{"formula": "Nb2Se3", "sg": "P21/m", "case": "uniaxial strain ∥ [100]: -2.4%", "lab value": "unstrained Nb2Se3 (P21/m): volume 20.02 Å³/atom (diffraction)", "xc": "GFN1-xTB (tight binding)", "cell volume per atom [A^3/atom]": 18}